DFT results

| Crystal | Space group | System | Functional | Calculated band gap [eV] | observed |
|---|---|---|---|---|---|
| nickel monosilicide (NiSi) | Pmmn, No. 59 | (100) surface, 17.7-Å-thick slab | r2SCAN | 0.00 | bulk NiSi (Pnma): band gap = 0 eV (metallic, no gap) |
| rock-salt aluminum nitride | - | - | revTPSS | 4.59 | AlN (phase not stated): band gap = 5.9 eV (298 K, listed as indirect) |
| zirconium diphosphide (ZrP2) | Pnma, No. 62 | (010) surface, 7.0-Å-thick slab | LDA | 0.00 | - |
| ScTi2TaO8 | I-4, No. 82 | - | r²SCANh | 4.11 | - |
| orthorhombic germanium selenide | - | - | HSE06@PBE | 1.16 | band gap = 1.16 eV (orthorhombic) |
| Al3InP4 | P-43m, No. 215 | - | PBE+D3(BJ) | 1.79 | - |
| (100)-oriented InAlP2 surface | Pmn21, No. 31 | 8.0-Å-thick slab | HSE06 | 2.67 | Al0.5In0.5P (alloy, F-43m): smallest direct gap = 2.69 eV (film, 5 K) |
| (010)-oriented Sc2In2AlN5 surface | Imm2, No. 44 | 9.1-Å-thick slab | AM05 | 1.28 | - |